With DFT-PBEsol, we obtain for K$_4$CdBi$_2$ (R-3m) an elastic stiffness coefficient c$_{33}$ of 27.59 GPa, an elastic stiffness coefficient c$_{44}$ of 2.81 GPa, a VRH Poisson's ratio of 0.301, a longitudinal wave speed c$_L$ in a polycrystal of 2.318 km s⁻¹, a transverse sound velocity v$_t$ of the polycrystalline aggregate of 1.236 km s⁻¹ and a Debye temperature from elastic constants of 114.9 K. With MACE-MPA-0 (machine-learned potential), we obtain for Pd$_7$PtB$_4$ (Cm) a formation energy per atom of -0.28 eV/atom. With DFT-r2SCAN, we obtain for RbNa$_2$As (Fm-3m) an average volume per atom of 26.2 A^3/atom. Calculations on Ti3NbCu2 (P4/mmm) with BEEF-vdW yield an average volume per atom of 15.7 A^3/atom. With B3LYP, we obtain for WSSe (R3m) a calculated minimum direct band gap of 2.679 eV. Experimentally, WSSe (alloy, P63/mmc) has an optical gap of 1.77 eV (1 layer, micro-photoluminescence peak). Calculations on Mo$_3$Cr$_5$ (P4/mmm) with DFT-HSE06 yield a calculated VBM–CBM gap of 0.00 eV. Calculations on ordered MgS$_{0.8}$Se$_{0.2}$ (C2/m) with DFT-PBEsol yield a Debye temperature from elastic constants of 521.0 K. Calculations on YSc$_5$N$_6$ (P-3m1) with DFT (LDA) yield a calculated VBM–CBM gap of 0.00 eV.